{"compound": "B2 MnNi", "system": "Co_Mn, 1-in-16 replacement", "method": "SOGGA", "average DOS within approximately ±0.4 eV of the Fermi level [states/eV per atom]": 0.822, "spin polarisation in the vicinity of the Fermi level [%]": -48.61, "total magnetic moment per cell [μ_B]": 67.63, "largest single-site spin moment (m_max) [μ_B]": 3.500}
{"compound": "stishovite (SiO2)", "space_group": "P42/mnm", "system": "Pt_Si, 1-in-16 replacement", "method": "PBEsol", "substitutional energy [eV]": 7.6}
{"compound": "CdSn4Te5", "space_group": "I4", "system": "(110) surface, 20.9 Å film", "method": "r2SCAN+SOC", "vacuum work function [eV]": 4.4}
{"compound": "1T-PdSe2", "space_group": "P-3m1", "system": "(11-20) surface, 9.4 Å film", "method": "HSE06", "vacuum work function [eV]": 5.0, "measured": "PdSe2 (puckered pentagonal layered, Pbca): work function 4.88 eV (film, 20 layers, Kelvin probe force microscopy)"}
{"compound": "TlAgO2(11-20) surface", "space_group": "R-3m", "system": "slab thickness = 8.6 Å", "method": "MGGAC", "ionization potential (IP) [eV]": 5.3}
{"compound": "InPtF6", "space_group": "C2/m", "system": "2D sheet, 1 ML", "method": "PET-MAD-S 1.6 (machine-learned potential)", "remark": "doubtful: it includes the strain energy of another functional's geometry", "formation energy [eV per atom]": -1.9}
{"compound": "Mg4Pt2PdAu", "space_group": "R-3m", "system": "neutral Au-on-Pt antisite, 32-atom cell, from the pure elements", "method": "SevenNet-0 (machine-learned potential)", "formation energy E_f [eV]": 0.4}
{"compound": "SnSr2O4", "space_group": "Cmce", "system": "Ga_Sn, 1-in-4 replacement", "method": "r2SCAN", "length of lattice vector a [angstrom]": 5.689, "unit cell dimension b [angstrom]": 12.53, "cell length c [angstrom]": 5.721, "average distance from the dopant site to its 6 nearest neighbors [angstrom]": 1.988, "relative change in volume per atom [%]": -2.000}
{"compound": "V5Se4", "space_group": "I4/m", "system": "Cu substituting for V (7-fold site), 1 in 15", "method": "PET-MAD-S 1.6 (machine-learned potential)", "substitutional energy [eV]": 0.8}
{"compound": "BaZrGeO5", "space_group": "C2/c", "method": "r2SCAN", "calculated max. energy gap near E_F [eV]": 4.212, "calculated gap between the highest occupied and lowest unoccupied levels [eV]": 4.212}
{"compound": "ordered Mg0.25Cd0.75Po", "space_group": "I-42m", "system": "Ag_Mg, 1-in-4 replacement", "method": "GAM", "substitutional energy [eV]": 0.8}
{"compound": "Bi2O2Te", "space_group": "I4/mmm", "system": "Pd substituting for Bi, 1 in 10", "method": "PBEsol", "length of lattice vector a [angstrom]": 3.927, "cell length c [angstrom]": 13.50, "average distance from the dopant site to its 4 nearest neighbors [angstrom]": 2.666, "relative change in volume per atom [%]": 4.759}
{"compound": "Ag4Al3", "system": "(100) film, about 11 Å thick ({211} on the underlying cubic axes), with Hg for the outermost Ag", "method": "PBEsol", "calculated energy gap [eV]": 0.0}
{"compound": "ordered Hf0.6Ti0.4S2", "space_group": "C2/m", "method": "r2SCAN+D3(BJ)", "avg. interlayer spacing [angstrom]": 5.809}
{"compound": "Al3GaIn2P6", "space_group": "P3m1", "system": "neutral Va_Al (site 2 of 3), pure-element reservoirs, 36-atom supercell", "method": "PBEsol", "remark": "doubtful", "formation energy E_f [eV]": 4.7}
{"compound": "Co2Sc(10-10) surface", "space_group": "P63/mmc", "system": "slab thickness = 4.1 Å", "method": "PBEsol", "vacuum work function [eV]": 3.4}
{"compound": "Cr", "space_group": "Im-3m", "method": "r2SCAN+SOC", "average DOS within approximately ±0.2 eV of the Fermi level [states/eV per atom]": 0.618}
{"compound": "Nb16Mg2C9", "space_group": "C2/m", "system": "intermediate pair configuration", "method": "r2SCAN+rVV10", "average DOS within approximately ±0.4 eV of the Fermi level [states/eV per atom]": 0.487, "pair association energy (negative favors association) [eV]": -0.191}
{"compound": "YScCu2O4", "space_group": "P-3m1", "system": "(11-20) surface, 5.0 Å film", "method": "optPBE-vdW", "ionization potential (IP) [eV]": 4.1}
{"compound": "YSc2In3N6", "space_group": "Pmm2", "system": "Cd substituting for In (site 1 of 3), 1 in 6", "method": "PBEsol", "substitutional energy [eV]": 1.6}
{"compound": "AlCoNb(100) surface", "space_group": "Pnma", "system": "slab thickness = 12.1 Å", "method": "PBEsol", "calculated energy gap [eV]": 0.0}
{"compound": "Bi2Pd4Hf3Sb2", "space_group": "Fmm2", "system": "Sc_Hf (site 2 of 2), 1-in-9 replacement", "method": "r2SCAN", "length of lattice vector a [angstrom]": 8.997, "unit cell dimension b [angstrom]": 8.960, "cell length c [angstrom]": 12.77, "average distance from the dopant site to its 4 nearest neighbors [angstrom]": 2.733, "relative change in volume per atom [%]": 0.152}
{"compound": "Ta5W", "space_group": "P4/mmm", "system": "(101) surface, 12.4 Å film", "method": "vdW-DF3-opt1", "calculated energy gap [eV]": 0.0}
{"compound": "ordered CaTe0.75Se0.25", "space_group": "Pm-3m", "system": "neutral Va_Te, pure-element reservoirs, 32-atom supercell", "method": "vdW-DF3-opt2", "remark": "doubtful: it includes the strain energy of another functional's geometry", "formation energy E_f [eV]": 4.2}
{"compound": "Sr8Ca", "space_group": "I4/mmm", "system": "(101) surface, 10.6 Å film", "method": "HSE06", "remark": "doubtful: it includes the strain energy of another functional's geometry", "E_surf [J/m^2]": 0.4}
{"compound": "SrPd2Si2", "space_group": "I4/mmm", "system": "(100) surface, 10.7 Å film", "method": "AM05", "average DOS within approximately ±0.2 eV of the Fermi level [states/eV per atom]": 0.552}
{"compound": "SnCaO3", "system": "(110) slab, slab thickness of about 12 Å, indexed in the ordered cell, Ca atoms nearest the surface replaced with Pb", "method": "r2SCAN", "EA [eV]": 3.5}
{"compound": "perovskite NiKF3", "method": "HSE06", "calculated max. energy gap near E_F [eV]": 6.255, "calculated gap between the highest occupied and lowest unoccupied levels [eV]": 6.255, "largest single-site spin moment (m_max) [μ_B]": 1.760, "measured": "band gap 6.2 eV (cubic perovskite, approximate value), ordered moment 2.2 μB (perovskite, for Ni)"}
{"compound": "Co2PtNi3Al6", "space_group": "P2/m", "method": "PBEsol", "calculated energy gap [eV]": 0.0}
{"compound": "AlZn4Cu4(100) surface", "space_group": "I4/mmm", "system": "slab thickness = 7.8 Å", "method": "HSE06", "remark": "doubtful", "average DOS within approximately ±0.2 eV of the Fermi level [states/eV per atom]": 0.347}
{"compound": "PbBeMgGeP4", "space_group": "I-4", "method": "PBEsol", "hole effective mass (harmonic mean over directions) [m₀]": 0.198, "Hill-averaged shear modulus G_H [GPa]": 36.23, "VRH-averaged elastic modulus E [GPa]": 92.55, "C11 [GPa]": 102.6, "C12 [GPa]": 52.77, "C13 [GPa]": 53.39}
{"compound": "sillimanite (Al2SiO5)", "space_group": "Pnma", "method": "HSE06", "formation energy [eV per atom]": -3.1, "measured": "formation enthalpy -2586.1 kJ/mol (sillimanite, 298.15 K)"}